Calculated properties

WS3 [Pm-3m] by LDA → volume 24 Å³/atom
TaWCo6 [P4/mmm], -2.4% uniaxial strain along [110] by PBE → volume 12 Å³/atom
CdMg5O6 [Cmmm] by MACE-MPA-0 (machine-learned potential) → volume 10 Å³/atom
ordered PbZr0.5Ti0.5O3 [Amm2], -0.75% biaxial strain parallel to (001) by MACE-MPA-0 (machine-learned potential) → volume 15 Å³/atom
MnCdO2 [R-3m], +2.25% biaxial strain parallel to (0001) by MACE-MPA-0 (machine-learned potential) (remark: not the ground state) → volume 13 Å³/atom
Mn3LuY2O9 [P63cm] by PBE+U → volume 13 Å³/atom
ZrPbO3 [P4mm] by r2SCAN+rVV10 → volume 14 Å³/atom [experiment: ZrPbO3 (Pbam): volume 14.27 Å³/atom (100 K, diffraction)]
Ga2Al2Ni7 [P-6m2], -1% biaxial strain parallel to (0001) by PET-OMat-S (machine-learned potential) → volume 12 Å³/atom
ordered CdS0.5Se0.5 [P1] by MACE-MPA-0 (machine-learned potential) → volume 28 Å³/atom
ZnMgPI [P3m1], at p = 2 GPa by PET-OMAD-S (machine-learned potential) → volume 26 Å³/atom
orthorhombic AlAgO2 by PBEsol → volume 13 Å³/atom [experiment: volume 12.73 Å³/atom (diffraction)]
fresnoite (TiBa2Si2O8) by rigid-ion Morse (force field) → volume 15 Å³/atom [experiment: volume 16.17 Å³/atom (diffraction)]
Lu2YLaO6 [P4/mmm] by PBEsol → volume 15 Å³/atom
Ga3AlO6 [Cm], +3.6% uniaxial strain along [100] by CHGNet 0.3.0 (machine-learned potential) → volume 11 Å³/atom
Fe4Co3 [R3], at 10 GPa by PBE → volume 10 Å³/atom
GeSi2N4 [P21/m], +2% biaxial strain parallel to (001) by GFN1-xTB (tight binding) → volume 12 Å³/atom
AlCuAg [P3m1], at p = 3 GPa by PET-OMat-S (machine-learned potential) → volume 15 Å³/atom
Zn3Cd2MgO6 [Cm], +3% uniaxial strain parallel to [001] by MACE-MPA-0 (machine-learned potential) → volume 14 Å³/atom
1T-HfSe2, -1.5% biaxial strain parallel to (0001) by PBE+D3(BJ) → volume 24 Å³/atom
ordered Cd0.5Zn0.5Ga2O4 [F-43m], +2% uniaxial strain parallel to [001] by PET-OMAD-S (machine-learned potential) → volume 11 Å³/atom
Mg4CuP3 [P-6m2], at p = 1 GPa by PBEsol → volume 18 Å³/atom
4H-Ge [P63/mmc], +3% biaxial strain in the (0001) plane by PBEsol → volume 24 Å³/atom [experiment: unstrained Ge (Fd-3m): volume 22.64 Å³/atom (298 K, diffraction)]
PtMoS4 [P-6m2] by PBE+D3(BJ) → volume 18 Å³/atom
Ir2GdKSe6 [P4/mmm], +2.4% biaxial strain parallel to (001) by PBE → volume 25 Å³/atom